When HgCd<sub>5</sub>SSe<sub>5</sub> (space group R3) is calculated with HSE06 hybrid DFT, the calculated largest eigenvalue gap in the neighborhood of the Fermi level is 1.312 eV and the calculated gap between the highest occupied and lowest unoccupied levels is 1.312 eV. We ran M08-SO on Cd<sub>8</sub>Se<sub>7</sub>Te (space group Pm) and found that its calculated largest eigenvalue gap in the neighborhood of the Fermi level is 2.787 eV and its calculated gap between the highest occupied and lowest unoccupied levels is 2.787 eV. When Al-site Pb (Pb<sub>Al</sub>) (next to 3 C) in Al<sub>6</sub>C<sub>3</sub>N<sub>2</sub> (space group R-3m) (1-in-18 replacement) is calculated with TM (remark: doubtful: the moment doesn't fit the electron count, so bands are partly filled on this k-mesh), the calculated largest eigenvalue gap in the neighborhood of the Fermi level is 0.263 eV and the calculated gap between the highest occupied and lowest unoccupied levels is 0.000 eV. When I-site Cl (Cl<sub>I</sub>) in Sr<sub>2</sub>RbO<sub>6</sub>I (space group R-3) (1-in-4 replacement) is calculated with HSE06 hybrid DFT, the calculated largest eigenvalue gap in the neighborhood of the Fermi level is 3.818 eV and the calculated gap between the highest occupied and lowest unoccupied levels is 3.818 eV. We ran HSE06 hybrid DFT on Nb-site Mo (Mo<sub>Nb</sub>) in NbLiO<sub>2</sub> (space group R3m) (1-in-13 replacement) and found that its calculated largest eigenvalue gap in the neighborhood of the Fermi level is 1.610 eV, its calculated gap between the highest occupied and lowest unoccupied levels is 0.593 eV, its M<sub>tot</sub> per cell is 1 μB and its highest spin moment of any atom is 0.424 μB. We ran r2SCANh on BeZn5S3Se3 (space group Cm) and found that its calculated largest eigenvalue gap in the neighborhood of the Fermi level is 3.027 eV and its calculated gap between the highest occupied and lowest unoccupied levels is 3.027 eV. We ran rVV10 on a neutral Se-on-Te antisite (Se<sub>Te</sub>) (site 1 of 3) in MoW<sub>3</sub>Se<sub>2</sub>Te<sub>6</sub> (space group P-6m2) (periodic cell with 36 atoms) and found that its calculated largest eigenvalue gap in the neighborhood of the Fermi level is 0.400 eV and its calculated gap between the highest occupied and lowest unoccupied levels is 0.400 eV. We ran SCAN on Al<sub>2</sub>GaSb<sub>3</sub> (space group P2) and found that its calculated largest eigenvalue gap in the neighborhood of the Fermi level is 0.786 eV and its calculated gap between the highest occupied and lowest unoccupied levels is 0.786 eV. We ran HSE06 hybrid DFT on CaBa<sub>3</sub>F<sub>8</sub> (space group I4/mmm) and found that its calculated largest eigenvalue gap in the neighborhood of the Fermi level is 8.502 eV and its calculated gap between the highest occupied and lowest unoccupied levels is 8.502 eV. When a neutral S-on-Rh antisite (S<sub>Rh</sub>) in SnRhAgS<sub>4</sub> (space group Imma) (periodic cell with 28 atoms) is calculated with r2SCAN meta-GGA, the calculated largest eigenvalue gap in the neighborhood of the Fermi level is 0.474 eV and the calculated gap between the highest occupied and lowest unoccupied levels is 0.000 eV. We ran HSE06 hybrid DFT on a neutral S interstitial in Cd2Zn4S3Se3 (space group P3m1) (48-atom cell) and found that its calculated largest eigenvalue gap in the neighborhood of the Fermi level is 1.717 eV and its calculated gap between the highest occupied and lowest unoccupied levels is 1.717 eV. We ran r2SCAN meta-GGA on a neutral P-on-Al antisite (P<sub>Al</sub>) in AlGa<sub>3</sub>PAs<sub>3</sub> (space group Pmm2) (periodic cell with 32 atoms) and found that its calculated largest eigenvalue gap in the neighborhood of the Fermi level is 0.414 eV and its calculated gap between the highest occupied and lowest unoccupied levels is 0.414 eV. When a neutral vacant Ga site (Va<sub>Ga</sub>) (site 6 of 6) in Ga<sub>6</sub>Se<sub>5</sub>S (space group P3m1) (periodic cell with 36 atoms) is calculated with HSE06+D3(BJ), the calculated largest eigenvalue gap in the neighborhood of the Fermi level is 0.454 eV and the calculated gap between the highest occupied and lowest unoccupied levels is 0.000 eV. When Ag-site In (In<sub>Ag</sub>) in AgNCO (space group P2<sub>1</sub>/m) (1-in-8 replacement) is calculated with HSE06 hybrid DFT, the calculated largest eigenvalue gap in the neighborhood of the Fermi level is 3.723 eV and the calculated gap between the highest occupied and lowest unoccupied levels is 3.723 eV. We ran r2SCAN meta-GGA on GaO (space group Immm) and found that its calculated largest eigenvalue gap in the neighborhood of the Fermi level is 2.410 eV and its calculated gap between the highest occupied and lowest unoccupied levels is 2.410 eV. When Nb<sub>2</sub>TaK<sub>3</sub>O<sub>9</sub> (space group Pm) is calculated with MGGAC, the calculated largest eigenvalue gap in the neighborhood of the Fermi level is 2.566 eV and the calculated gap between the highest occupied and lowest unoccupied levels is 2.566 eV. When Nb-site Co (Co<sub>Nb</sub>) in NbKO<sub>3</sub> (space group P4mm) (doped with 25% cobalt) is calculated with EV93, the calculated largest eigenvalue gap in the neighborhood of the Fermi level is 0.559 eV and the calculated gap between the highest occupied and lowest unoccupied levels is 0.035 eV. When a neutral C-on-Ge antisite (site 3 of 3) in Si6CGe5 (space group P1) (36-atom cell) is calculated with DFT (PBEsol), the calculated largest eigenvalue gap in the neighborhood of the Fermi level is 0.277 eV and the calculated gap between the highest occupied and lowest unoccupied levels is 0.277 eV. When AgLaOSe (space group P4/nmm) is calculated with BEEF-vdW, the calculated largest eigenvalue gap in the neighborhood of the Fermi level is 1.309 eV and the calculated gap between the highest occupied and lowest unoccupied levels is 1.309 eV. We ran DFT-LDA on AlInSe<sub>3</sub> (space group Cc) and found that its calculated largest eigenvalue gap in the neighborhood of the Fermi level is 0.979 eV and its calculated gap between the highest occupied and lowest unoccupied levels is 0.979 eV. Experimentally, AlCuSe2 (I-42d) has a band gap of 2.71 eV (chalcopyrite). When chalcopyrite AlCuSe<sub>2</sub> is calculated with DD-r2SCANH, the calculated largest eigenvalue gap in the neighborhood of the Fermi level is 2.360 eV and the calculated gap between the highest occupied and lowest unoccupied levels is 2.360 eV. We ran r2SCAN meta-GGA on a neutral vacant Y site (Va<sub>Y</sub>) in ScLuY<sub>2</sub>O<sub>6</sub> (space group P-6m2) (periodic cell with 30 atoms) and found that its calculated largest eigenvalue gap in the neighborhood of the Fermi level is 3.342 eV and its calculated gap between the highest occupied and lowest unoccupied levels is 0.000 eV. When SnSrBaO<sub>4</sub> (space group Cmcm) is calculated with vdW-DF-C09, the calculated largest eigenvalue gap in the neighborhood of the Fermi level is 2.632 eV and the calculated gap between the highest occupied and lowest unoccupied levels is 2.632 eV. In the lab, undoped MgB7 (Imma) shows a band gap of 1.9 eV (single crystal, UV-vis spectroscopy). When B-site O (O<sub>B</sub>) (site 1 of 5) in MgB<sub>7</sub> (space group C2/m) (1-in-56 replacement) is calculated with RS-DDH (remark: doubtful), the calculated largest eigenvalue gap in the neighborhood of the Fermi level is 0.434 eV.